Calculated properties

1. Y2CeH9 in P-3m1: DFT-PBE (remark: doubtful) average DOS within approximately ±0.4 eV of the Fermi level 0.450 states/eV per atom, spin polarization P close to the Fermi level 70.69 %
2. rhombohedral NiFe in R-3m, neutral missing nickel atom, supercell size: 32 atoms: DFT-PBEsol average DOS within approximately ±0.4 eV of the Fermi level 1.051 states/eV per atom, spin polarization P close to the Fermi level -47.14 %, total spin moment per cell 50.96 Bohr magnetons, largest local spin magnetic moment μ_spin 2.578 Bohr magnetons
3. D022 VAl3, germanium substituting for aluminum (site 2 of 2), substitution level 1/27: optB88-vdW average DOS within approximately ±0.4 eV of the Fermi level 0.272 states/eV per atom
4. tetragonal ZrGa3 in I4/mmm, scandium substituting for zirconium, substitution level 1/9: DFT-PBEsol average DOS within approximately ±0.4 eV of the Fermi level 0.313 states/eV per atom
5. TaNb3 in Fm-3m, Zr substituting for Ta, 1 in 8: DFT-PBE average DOS within approximately ±0.4 eV of the Fermi level 1.409 states/eV per atom
6. trigonal Ta2O3Se in P3m1: PBE+D3(BJ) average DOS within approximately ±0.4 eV of the Fermi level 0.694 states/eV per atom
7. orthorhombic Hf4CN in Cmmm, vanadium substituting for hafnium (next to 1 C and 2 N), V doping level: 25%: DFT-PBE average DOS within approximately ±0.4 eV of the Fermi level 0.567 states/eV per atom
8. Cu3Al in P21/m: DFT-PBE average DOS within approximately ±0.4 eV of the Fermi level 0.260 states/eV per atom
9. monoclinic Pt3PdGe2Si2 in Pm, aluminum substituting for germanium (next to 2 Ge, 2 Pd and 4 Pt), Al doping level: 25%: DFT (r2SCAN) average DOS within approximately ±0.4 eV of the Fermi level 0.230 states/eV per atom
10. tetragonal LaMn2Si2 in I4/mmm, at a (001) biaxial strain of -1.5%: DFT (r2SCAN) average DOS within approximately ±0.4 eV of the Fermi level 0.565 states/eV per atom, spin polarization P close to the Fermi level -29.20 %, largest local spin magnetic moment μ_spin 2.335 Bohr magnetons [measured: unstrained LaMn2Si2 (I4/mmm): ordered moment 2.4 μB (for Mn, roughly, the total moment in a canted structure, at 2 K, by neutron diffraction)]
11. trigonal CdGeN2 in P3m1, carbon substituting for nitrogen (next to 1 Ge), C doping level: 25%: PBE+rVV10L average DOS within approximately ±0.4 eV of the Fermi level 0.222 states/eV per atom
12. Na2Zn2AsSb in P4mm, Li substituting for Zn, 12.5% Li: DFT-PBEsol average DOS within approximately ±0.4 eV of the Fermi level 0.144 states/eV per atom
13. skutterudite FeSb3, germanium substituting for antimony, substitution level 1/24: DFT-PBE average DOS within approximately ±0.4 eV of the Fermi level 0.714 states/eV per atom, spin polarization P close to the Fermi level -59.12 %, total spin moment per cell 6.582 Bohr magnetons, largest local spin magnetic moment μ_spin 1.096 Bohr magnetons
14. trigonal Nb2N in P-3m1, vanadium substituting for niobium, substitution level 1/18: DFT-PBE average DOS within approximately ±0.4 eV of the Fermi level 0.483 states/eV per atom
15. LiFeAs in P4/nmm: r²SCAN+rVV10 average DOS within approximately ±0.4 eV of the Fermi level 0.553 states/eV per atom, spin polarization P close to the Fermi level -1.48 %, largest local spin magnetic moment μ_spin 2.269 Bohr magnetons
16. hexagonal MoN in P63/mmc, tin substituting for molybdenum (site 2 of 2), Sn doping level: 25%: DFT-PBE average DOS within approximately ±0.4 eV of the Fermi level 0.304 states/eV per atom
17. orthorhombic NbMo3Se8 in Imm2, bismuth substituting for molybdenum (site 2 of 2), substitution level 1/6: optB88-vdW (remark: doubtful: the average over energy may be far from the value at the Fermi level itself, and can even change the other way) average DOS within approximately ±0.4 eV of the Fermi level 0.322 states/eV per atom
18. hexagonal TiS in P-6m2: GFN1-xTB (tight binding) average DOS within approximately ±0.4 eV of the Fermi level 2.367 states/eV per atom
19. tetragonal Mo3Ir in P42/mmc, tantalum substituting for molybdenum (site 2 of 2), 1-in-24 doping, with -1.2% equibiaxial strain parallel to (001): DFT (r2SCAN) (remark: doubtful: the cells may differ in a second way, such as a distortion that only some of them made, so their differences needn't come from the stated change) average DOS within approximately ±0.4 eV of the Fermi level 0.987 states/eV per atom
20. hexagonal ScTaN2 in P63/mmc, neutral missing scandium atom, supercell size: 32 atoms: DFT-PBE average DOS within approximately ±0.4 eV of the Fermi level 0.233 states/eV per atom
21. La3InC in Pm-3m, neutral C vacancy, 40-atom cell: DFT-PBEsol average DOS within approximately ±0.4 eV of the Fermi level 0.773 states/eV per atom
22. orthorhombic ThWB4 in Cmmm, manganese substituting for tungsten, substitution level 1/4: DFT-PBEsol average DOS within approximately ±0.4 eV of the Fermi level 0.365 states/eV per atom, spin polarization P close to the Fermi level 4.93 %, total spin moment per cell 1.179 Bohr magnetons, largest local spin magnetic moment μ_spin 0.749 Bohr magnetons
23. tetragonal FeCoB2 in I-4m2, copper substituting for cobalt, Cu doping level: 25%: DFT (r2SCAN) average DOS within approximately ±0.4 eV of the Fermi level 0.392 states/eV per atom, spin polarization P close to the Fermi level -25.85 %, total spin moment per cell 5.419 Bohr magnetons, largest local spin magnetic moment μ_spin 1.524 Bohr magnetons
24. HfTi5N6 in P-1, C substituting for N (next to 2 Hf and 4 Ti), 1 in 12: DFT (LDA) average DOS within approximately ±0.4 eV of the Fermi level 0.384 states/eV per atom
25. orthorhombic TaWC2 in Pmm2, neutral tungsten-on-tantalum antisite defect, supercell size: 32 atoms: rev-vdW-DF2 average DOS within approximately ±0.4 eV of the Fermi level 0.543 states/eV per atom
26. Au2Bi in Fd-3m, Cd substituting for Au, 25% Cd: DFT (LDA) average DOS within approximately ±0.4 eV of the Fermi level 0.334 states/eV per atom
27. Si2CGe in P3m1, neutral C-on-Ge antisite (site 1 of 2), 32-atom cell: DFT (LDA) average DOS within approximately ±0.4 eV of the Fermi level 0.196 states/eV per atom
28. orthorhombic HfZr3Au6In6 in Fmm2, neutral missing indium atom (next to 6 Au, 1 Hf, 2 In and 3 Zr), supercell size: 32 atoms: DFT (r2SCAN) average DOS within approximately ±0.4 eV of the Fermi level 0.637 states/eV per atom
29. orthorhombic WCoB in Pnma: DFT-PBE average DOS within approximately ±0.4 eV of the Fermi level 0.429 states/eV per atom
30. hexagonal ZrCl3 in P63/mcm, neutral chlorine interstitial, supercell size: 24 atoms: rev-vdW-DF2 (remark: doubtful) average DOS within approximately ±0.4 eV of the Fermi level 0.139 states/eV per atom
31. 211 MAX phase V2AlC, nitrogen substituting for carbon, substitution level 1/8: DFT-PBEsol average DOS within approximately ±0.4 eV of the Fermi level 0.551 states/eV per atom
32. tetragonal ZrCuSiAs in P4/nmm, neutral missing copper atom, supercell size: 32 atoms: DFT-PBEsol average DOS within approximately ±0.4 eV of the Fermi level 0.196 states/eV per atom